{"compound": "W3S5Se", "space_group": "Cm", "system": "+3% biaxial strain in the (001) plane, other dimensions held", "method": "HSE06@PBE", "calculated E_g^dir [eV]": 1.103}
{"compound": "monoclinic HfY₂GeO₇", "space_group": "Cm, No. 8", "system": "pressure: 7.5 GPa", "method": "DFT-r2SCAN", "lattice parameter a [Å]": 25.45, "b [Å]": 3.556, "unit-cell parameter c [Å]": 5.728, "calculated density [g/cm3]": 6.952, "mean nearest-neighbor separation [Å]": 1.955, "minimum first-shell coordination distance d_min of Ge [Å]": 1.715}
{"compound": "trigonal Ga₂InAlO₆", "space_group": "P3̄m1, No. 164", "system": "(101̄0) biaxial strain, ε = -0.75%", "method": "DFT-PBE", "remark": "doubtful", "directional harmonic mean hole mass ⟨1/m_h*⟩⁻¹ [m_e]": 1.874}
{"compound": "monoclinic W₄S₃Se₂Te₃", "space_group": "Pm, No. 6", "system": "(001) biaxial strain, ε = -1.5%", "method": "r2SCAN+rVV10", "volume [Å3/atom]": 22.6}
{"compound": "NaCl-type CdS", "method": "DFT-PBE", "ν (Hill average)": 0.293, "longitudinal sound speed in the polycrystalline material [km s⁻¹]": 4.552, "speed of sound (shear waves, polycrystal) [km s⁻¹]": 2.462, "Debye temperature from elastic wave velocities [K]": 297.1, "lab value": "CdS (P63mc): Poisson's ratio 0.38, longitudinal speed of sound 4.47 km/s; CdS (hexagonal, class 6mm, P63mc): transverse speed of sound 1800 m/s (piezoelectrically stiffened shear mode v4D); CdS (wurtzite, P63mc): Debye temperature 219 K (0 K)"}
{"compound": "monoclinic ZrSc₂SrO₆", "space_group": "P2₁/c, No. 14", "method": "DFT-PBEsol", "lattice parameter a [Å]": 10.22, "b [Å]": 5.159, "unit-cell parameter c [Å]": 5.555, "calculated density [g/cm3]": 4.176, "mean nearest-neighbor separation [Å]": 2.015, "β (conventional cell) [°]": 97.98}
{"compound": "K2SeBr6", "space_group": "Fm-3m", "system": "at 3 GPa", "method": "DFT-r2SCAN", "calculated bandgap [eV]": 1.64}
{"compound": "Sr2PbTiO6", "space_group": "I4/m", "method": "DFT-HSE06", "calculated bandgap [eV]": 3.21}
{"compound": "orthorhombic Sn₄Mn₄Ho₃", "space_group": "Immm, No. 71", "method": "DFT-PBE", "volume [Å3/atom]": 21.9}
{"compound": "AsB3O6", "space_group": "C2", "method": "DFT-PBEsol", "low-frequency dielectric constant": 9.4}
{"compound": "hexagonal BN", "system": "-1.2% [112̄0] uniaxial strain", "method": "DFT (LDA)", "E(ε) − E(0) [meV per atom]": 3.784, "uniaxial stress σ (positive in tension) [GPa]": -10.85}
{"compound": "SnGe2SeTe2", "space_group": "P3m1", "system": "-0.75% biaxial strain in the (0001) plane", "method": "DFT-PBEsol", "E(ε) − E(0) [meV per atom]": 0.863, "average in-plane stress (σ_xx + σ_yy)/2 (tensile > 0) [GPa]": -0.683}
{"compound": "rhombohedral AlLaO₃", "system": "+1% [0001] uniaxial strain", "method": "DFT-PBEsol", "volume [Å3/atom]": 10.9, "lab value": "unstrained AlLaO3 (R-3c): volume 11.05 Å³/atom (diffraction)"}
{"compound": "CoPt", "space_group": "P63/mmc", "system": "spins alternating (0001) planes", "method": "DFT (LDA)", "remark": "doubtful: it includes the strain energy of another functional's geometry", "E − E(FM start) [meV per Co atom]": 113.1}
{"compound": "Zn2SnBr6", "system": "sheet", "method": "PET-OMAD-S (machine-learned potential)", "ΔE_f [eV/atom]": -0.90}
{"compound": "AlBN2", "space_group": "Pmmn", "method": "rev-vdW-DF2", "minimum optical phonon frequency ω_min at the Γ point (imaginary modes negative) [cm-1]": -330.8}
{"compound": "ZrN", "space_group": "P63/mmc", "system": "+1.5% biaxial strain in the (10-10) plane", "method": "DFT-PBE", "minimum optical phonon frequency ω_min at the Γ point (imaginary modes negative) [cm-1]": 156.8}
{"compound": "tetragonal Ga₂YLuO₆", "space_group": "P4/mmm, No. 123", "method": "DFT-PBE", "calculated density [g/cm3]": 7.467, "mean nearest-neighbor separation [Å]": 2.064, "lattice parameter a [Å]": 5.396, "unit-cell parameter c [Å]": 3.814, "average Ga-site bond length (6 nearest neighbors) [Å]": 1.907}
{"compound": "trigonal Al₂ScInN₄", "space_group": "P3m1, No. 156", "system": "(101̄0) biaxial strain, ε = +2%", "method": "DFT-PBE", "directional harmonic mean hole mass ⟨1/m_h*⟩⁻¹ [m_e]": 0.760, "E(ε) − E(0) [meV per atom]": 8.576, "average in-plane stress (σ_xx + σ_yy)/2 (tensile > 0) [GPa]": 5.389}
{"compound": "orthorhombic GaMn₅CrGe", "space_group": "Amm2, No. 38", "method": "MACE-MPA-0 (machine-learned potential)", "remark": "doubtful: it relaxed to a cell whose proportions differ from the given one's by over 8%", "bulk modulus [GPa]": 103}
{"compound": "hexagonal NbMoS₄", "space_group": "P6̄m2, No. 187", "system": "(0001) biaxial strain, ε = -1.2%", "method": "GFN1-xTB (tight binding)", "volume [Å3/atom]": 16.7}
{"compound": "monoclinic MgSb₂", "space_group": "P2₁/m, No. 11", "method": "DFT-PBEsol", "ΔE_f [eV/atom]": -0.10}
{"compound": "zincblende CdO", "system": "biaxially strained by +1.5% in the (001) plane, cell otherwise fixed", "method": "LAK", "remark": "doubtful: the differences between the cells may be largely numerical noise or rounding", "E(ε) − E(0) [meV per atom]": 7.180}
{"compound": "trigonal HgMn₃STe₃", "space_group": "P3m1, No. 156", "method": "DFT-PBEsol", "spin polarisation near the Fermi level [%]": -39.71, "largest local magnetic moment (spin contribution) [Bohr magnetons]": 4.355}